First-principles data

Pt2CoNi2Al3 (R3m) by hybrid DFT (HSE06) (remark: doubtful: it includes the strain energy of another functional's geometry) → ΔHf -0.79 eV/atom
B2 MgLi (Pm-3m) by DFT (r2SCAN) → ΔHf -0.06 eV/atom
YZrCo2Al (Imm2) by PET-OMat-S (machine-learned potential) → ΔHf -0.40 eV/atom
NbSe2 (P63mc) by GFN1-xTB (tight binding) → volume 17.4 Å3/atom [expt.: NbSe2 (P-6m2): volume = 22.24 Å³/atom (diffraction)]
Ta3Te (Pm-3n) by PET-MAD-S 1.6 (machine-learned potential) → G_VRH 89.68 GPa, Hill-averaged Young's modulus 230.3 GPa, elastic tensor component C11 344.5 GPa, elastic tensor component C12 94.17 GPa, elastic tensor component C44 71.56 GPa, highest Γ-point phonon frequency of the simulation cell 221.8 1/cm
TiVN2 (R-3m), 4/4 superlattice by DFT (r2SCAN) → calculated bandgap 0.00 eV
AgCu2I4 (P-42m) by PET-MAD-S 1.6 (machine-learned potential) → volume 32.4 Å3/atom
TiCo2Rh (P4/mmm) by DFT (LDA) → volume 11.6 Å3/atom
Ti3Mn3O (P-31m), 2/2 superlattice by MACE-MPA-0 (machine-learned potential) → bulk elastic modulus 94 GPa
PbSi5 (P2_1/m) by DFT (LDA) (remark: doubtful: it includes the strain energy of another functional's geometry) → ΔHf 0.20 eV/atom
AgPtCu2 (P2/m), 3 + 3 superlattice by DFT (r2SCAN) → D_calc 12.67 g/cc, mean nearest-neighbour distance 2.653 Å, lattice parameter a 4.530 Å, unit-cell edge length b 8.375 Å, c-axis lattice parameter 4.728 Å, conventional unit-cell parameter β 109.5 deg
ZnSnO3 (zinc metastannate), free-standing 2D crystal by r2SCAN+D3(BJ) → lattice parameter a 3.244 Å, mean nearest-neighbour distance 2.014 Å, thickness between the outermost atoms 4.367 Å
Ba2CuAs (Fm-3m) by mTASK → harmonic mean of the directional hole effective masses 0.311 m0
LuOBr, sheet, two layers, parallel, Br over O by r2SCAN+D3(BJ) → valence band maximum below the vacuum level 7.43 eV
α-diplatinum silicide by WC → volume 15.5 Å3/atom [expt.: volume = 15.49 Å³/atom (diffraction)]
CoPdMn2 (R-3m) by DFT (r2SCAN) (remark: doubtful) → ΔHf -0.12 eV/atom